Calculated properties

crystal & space group & system & method & remark & result & experiment \\
\hline
Ti3Sn & I4/mmm & - & DFT-r2SCAN & - & heat of formation -0.32 eV per atom & - \\
NaPdO₆I(112̄0) slab & P312 & film thickness 5.1 Å & DFT-PBEsol & - & ionization potential (IP) 7.04 eV & - \\
elpasolite Cs₂NaFeCl₆ & - & - & DFT-r2SCAN & - & highest spin moment of any atom 4.072 μ_B & ordered moment = 3.4 μB (for Fe, 1.5 K, neutron powder diffraction) \\
antifluorite Mg₂Ge & - & - & revTPSS & - & volume per atom 21.7 A^3/atom & - \\
Pd₇ZnSb₂As₂(100) slab & I4/mmm & film thickness 8.0 Å & DFT-r2SCAN & doubtful: it includes the strain energy of another functional's geometry & surface energy σ 0.96 J/m² & - \\
Au₄InGa₂(101̄1) slab & R3̄m & film thickness 10.9 Å & DFT-HSE06 & - & density of states N(E) averaged over approximately EF ± 0.2 eV 0.291 states/eV per atom & - \\
MgAuF₅ & P1̄ & neutral F vacancy (V_F) (site 2 of 3), supercell of 28 atoms & DFT-r2SCAN & - & net magnetic moment of the simulation cell (spin only) 1.001 μ_B; highest spin moment of any atom 0.578 μ_B & - \\
Rb₂ZrCl₄Br₂(010) slab & C2/m & film thickness 7.2 Å & DFT-PBEsol & - & surface energy σ 0.07 J/m² & - \\
WAl & - & thin film exposing the (001) face, approximately 12 Å thick, {100} in cubic notation, with copper replacing the outermost aluminum & DFT-PBEsol & - & density of states N(E) averaged over approximately EF ± 0.2 eV 1.006 states/eV per atom & - \\
Nb₄V₂Mo₃(0001) slab & P3̄m1 & film thickness 16.3 Å & MS-B86bl & - & density of states N(E) averaged over approximately EF ± 0.2 eV 0.906 states/eV per atom & - \\
KCdCl₃ & Imma & - & DFT-HSE06 & - & computed widest band gap in the vicinity of the Fermi level 3.691 eV; computed occupied-unoccupied gap 3.691 eV & - \\
ordered PtS₀.₇₅Se₀.₇₅Te₀.₅ & Cm & two-dimensional structure, 1L & PET-OMAD-S (machine-learned potential) & doubtful: it includes the strain energy of another functional's geometry & heat of formation -0.34 eV per atom & - \\
ordered AlAs₀.₅Sb₀.₅ & P3m1 & - & vdW-DF3-opt1 & doubtful: it includes the strain energy of another functional's geometry & heat of formation -0.30 eV per atom & - \\
Pb₇SeTe₆ & I4/mmm & neutral Pb vacancy (V_Pb) (site 2 of 4), supercell of 28 atoms & DFT-HSE06 & - & computed widest band gap in the vicinity of the Fermi level 0.816 eV; computed occupied-unoccupied gap 0.816 eV & - \\
L12 NbRu3 & Pm-3m & Ni substituting for Ru, 1 in 24 & DFT-HSE06 & - & density of states N(E) averaged over approximately EF ± 0.4 eV 0.805 states/eV per atom & - \\
ordered Sn₀.₂₅Ge₀.₂₅Si₀.₅O₂ & P2/m & neutral Ge vacancy (V_Ge), 48-atom supercell, elemental reference states & r²SCAN+rVV10 & - & E_form 12.36 eV & - \\